Calculated properties

table salt (NaCl), (110) face, film 4.0 angstroms in thickness / GGA-PBE / E_vac − E_CBM 2.0 eV; vs measured: NaCl (Fm-3m): electron affinity 0.5 eV
aluminum nitride (AlN), isolated sheet / GGA-PBEsol / E_vac − E_CBM 2.5 eV
In2TeSe in R3m, sheet, 1 layer / r²SCAN+D3(BJ) (remark: doubtful) / E_vac − E_CBM 4.0 eV
GaYO3 in C2/m, (001) face, film 18.1 angstroms in thickness / GGA-PBE / E_vac − E_CBM 4.9 eV
Rb4PCl in Pmn21, (100) surface, 10.7 Å film / GGA-PBE / E_vac − E_CBM 0.8 eV
BiSbSeTe2, isolated sheet / LDA / E_vac − E_CBM 4.8 eV
Te5Se in C2, (100) face, film 5.8 angstroms in thickness / GGA-PBE / E_vac − E_CBM 5.3 eV
MoSSe in P-3m1, isolated sheet, 3 layers thick / LDA (remark: doubtful) / E_vac − E_CBM 4.9 eV
2H-molybdenum ditelluride in P63/mmc, isolated sheet, 2 layers thick / rev-vdW-DF2 / E_vac − E_CBM 4.1 eV; vs measured: MoTe2 (P63/mmc): electron affinity 4.14 eV (film, 5.6 nm, UPS valence edge combined with the Tauc gap)
CdHg4Te5 in R3m, (11-20) surface, 9.2 Å film / LDA / E_vac − E_CBM 4.3 eV
rhombohedral antimony triselenide in R-3m, isolated sheet, 2 layers thick / PBE+D3(BJ) / E_vac − E_CBM 4.9 eV; vs measured: Sb2Se3 (Pnma): electron affinity 4.15 eV
InGaSe2 in R3m, sheet, 2 layers / PBEsol+D3 (remark: doubtful) / E_vac − E_CBM 4.2 eV